Simulation summary

| Formula | Space group | System | measured | Functional | Remark | Top optical phonon [cm-1] |
|---|---|---|---|---|---|---|
| ordered In0.5Ga0.5N | No. 156 | - | - | r2SCAN meta-GGA | without LO-TO splitting | 661 |
| Al3As2Sb | P3m1 | -1.5% biaxial strain in the (11-20) plane | - | PET-OMat-S+D3(BJ) (machine-learned potential) | without LO-TO splitting | 382 |
| TaPd3 | No. 221 | - | - | DFT (PBEsol) | without LO-TO splitting | 205 |
| W2SeO9 | No. 123 | - | - | PET-MAD-S 1.6 (machine-learned potential) | without LO-TO splitting | 934 |
| lithium hydride | No. 225 | - | highest zone-centre phonon 590.4 cm⁻¹ (zone-centre TO phonon) | DFT (PBE) | without LO-TO splitting | 591 |
| anatase HfO2 | I41/amd | +1% biaxial strain in the (001) plane, other dimensions held | unstrained HfO2 (P21/c): highest zone-centre phonon 773 cm⁻¹ (Raman scattering) | DFT (PBEsol) | without LO-TO splitting | 625 |
| anti-NiAs-type niobium(III) nitride | - | +2% [0001] uniaxial strain | - | PET-OMAD-S (machine-learned potential) | without LO-TO splitting | 641 |
| SrTi2ZrO6 | No. 123 | - | - | MACE-MPA-0 (machine-learned potential) | without LO-TO splitting | 765 |
| B1 scandium(III) nitride | - | - | ScN (Fm-3m): highest zone-centre phonon 340.7 cm⁻¹ (film, spectroscopic ellipsometry) | PW91 | without LO-TO splitting | 293 |
| α-quartz BeF2 | P3121 | - | - | MACE-MPA-0+D3(BJ) (machine-learned potential) | without LO-TO splitting | 827 |
| SnGeSi2O8 | No. 47 | - | - | DFT (PBE) | without LO-TO splitting | 880 |
| ordered Hg0.5Zn0.5S | No. 160 | - | - | DFT (PBE) | without LO-TO splitting | 306 |
| Li2VNbO6 | No. 148 | with the lattice vectors of Li2TaNbO6 | - | PET-OMAD-S (machine-learned potential) | doubtful: a control may not isolate what it is meant to, or may not be quite as described; without LO-TO splitting | 807 |
| PbZnTe2 | P-4m2 | on the lattice of HgZnTe2 | - | DFT-LDA | without LO-TO splitting | 230 |
| KNbO3 | P4mm | -2.4% biaxial strain in the (001) plane, other dimensions held | unstrained KNbO3 (orthorhombic perovskite, Amm2): highest zone-centre phonon 600 cm⁻¹ (ceramic, 300 K, Raman) | DFT (PBE) | without LO-TO splitting | 662 |
| ordered ZnSe0.5Te0.5 | No. 156 | (0001) in-plane biaxial strain of +3%, no out-of-plane cell relaxation | - | PET-OMat-S+D3(BJ) (machine-learned potential) | without LO-TO splitting | 198 |